formula; symmetry; case; lab value; theory; remark; result
ScIrCoGe; F-43m; on the lattice of ScIrCoSn; -; r²SCAN; -; "elastic constant C12 76.93 GPa; elastic constant C44 38.79 GPa; largest spin moment on one atom 1.479 μB; Poisson's ratio (Hill average) 0.337; longitudinal speed of sound in a polycrystal 3.917 km/s; transverse speed of sound in a polycrystal 1.942 km/s"
Ni2CaGeSi; P4/nmm; -; -; PBEsol; doubtful; elastic constant C12 60.92 GPa
CdPt2Fe; P4/mmm; -; -; PBEsol; -; "elastic constant C12 104.7 GPa; elastic constant C13 162.6 GPa; elastic constant C33 264.1 GPa; elastic constant C44 83.40 GPa; largest spin moment on one atom 2.984 μB; magnetocrystalline anisotropy (positive for an easy axis) -0.418 meV/atom"
CoCu3; Pm-3m; -; -; r²SCAN; -; "elastic constant C12 137.2 GPa; elastic constant C44 92.93 GPa; largest spin moment on one atom 1.791 μB; Poisson's ratio (Hill average) 0.327; longitudinal speed of sound in a polycrystal 5.228 km/s; transverse speed of sound in a polycrystal 2.654 km/s"
AlB2-type manganese diboride; -; -; ordered moment = 2.6 μB (for Mn, 77 K); PBEsol; not the ground state; "elastic constant C12 177.9 GPa; elastic constant C13 139.8 GPa; elastic constant C33 426.4 GPa; elastic constant C44 151.9 GPa; largest spin moment on one atom 1.692 μB; Poisson's ratio (Hill average) 0.231"
CoFe2Ge; P4/mmm; -; -; rVV10; -; "elastic constant C12 201.1 GPa; elastic constant C13 135.3 GPa; elastic constant C33 269.6 GPa; elastic constant C44 68.29 GPa; largest spin moment on one atom 2.293 μB; magnetocrystalline anisotropy (positive for an easy axis) 0.020 meV/atom"
AlPtCoMn; F-43m; -; -; PBEsol; -; "elastic constant C12 172.8 GPa; elastic constant C44 126.3 GPa; largest spin moment on one atom 3.360 μB; magnetocrystalline anisotropy (positive for an easy axis) 0.000 meV/atom; magnetocrystalline anisotropy per volume (positive for an easy axis) 0.000 MJ/m³; orbital moment of the most magnetic element 0.028 μB"
Fe3Nb; Pm-3m; -; -; PBEsol; -; "elastic constant C12 203.2 GPa; elastic constant C44 137.1 GPa; largest spin moment on one atom 1.035 μB; Poisson's ratio (Hill average) 0.332; longitudinal speed of sound in a polycrystal 6.221 km/s; transverse speed of sound in a polycrystal 3.121 km/s"
MnCo2In; Fm-3m; -; -; optB88-vdW; -; "elastic constant C12 138.4 GPa; elastic constant C44 94.77 GPa; largest spin moment on one atom 2.921 μB; Poisson's ratio (Hill average) 0.330; longitudinal speed of sound in a polycrystal 5.176 km/s; transverse speed of sound in a polycrystal 2.610 km/s"
Ir2MnHf; Fm-3m; -; -; r²SCAN; -; "elastic constant C12 198.2 GPa; elastic constant C44 124.1 GPa; largest spin moment on one atom 4.156 μB; Poisson's ratio (Hill average) 0.357; longitudinal speed of sound in a polycrystal 4.368 km/s; transverse speed of sound in a polycrystal 2.062 km/s"
rocksalt plutonium arsenide; -; -; ordered moment = 0.75 μB (single crystal, for Pu, neutron diffraction); PBEsol; -; "elastic constant C12 10.38 GPa; elastic constant C44 27.04 GPa; largest spin moment on one atom 4.907 μB; Poisson's ratio (Hill average) 0.255; longitudinal speed of sound in a polycrystal 3.695 km/s; transverse speed of sound in a polycrystal 2.118 km/s"
ZnMn; P4/mmm; in the unit cell of MnAl; unstrained Mn0.50Zn0.50 (alloy, β1, CsCl type, Pm-3m): ordered moment = 3.4 μB (for Mn, canted, total Mn moment, neutron diffraction); r²SCAN; -; "elastic constant C12 -27.61 GPa; elastic constant C13 35.53 GPa; elastic constant C33 80.22 GPa; elastic constant C44 99.74 GPa; largest spin moment on one atom 3.609 μB; Poisson's ratio (Hill average) 0.064"
titanium nitride; P-6m2; -; TiN (Fm-3m): Poisson's ratio = 0.222 (ceramic, hot isostatically pressed at 180 MPa, about 99.3% dense, vibrating discs); r²SCAN; -; "elastic constant C12 166.8 GPa; elastic constant C13 67.40 GPa; elastic constant C33 715.4 GPa; elastic constant C44 120.5 GPa; largest spin moment on one atom 0.623 μB; Poisson's ratio (Hill average) 0.232"
VRhTe; F-43m; -; -; PBEsol; -; "elastic constant C12 122.6 GPa; elastic constant C44 30.15 GPa; largest spin moment on one atom 1.913 μB; Poisson's ratio (Hill average) 0.412; longitudinal speed of sound in a polycrystal 4.494 km/s; transverse speed of sound in a polycrystal 1.736 km/s"
TiFeGa; I4mm; -; -; PBEsol; -; "elastic constant C12 118.5 GPa; elastic constant C13 137.6 GPa; elastic constant C33 226.1 GPa; elastic constant C44 82.38 GPa; largest spin moment on one atom 1.140 μB; Poisson's ratio (Hill average) 0.311"
RuCoCuAl; P4mm; -; -; PBEsol; -; "elastic constant C12 181.7 GPa; elastic constant C13 180.5 GPa; elastic constant C33 271.8 GPa; elastic constant C44 151.1 GPa; largest spin moment on one atom 1.056 μB; Poisson's ratio (Hill average) 0.319"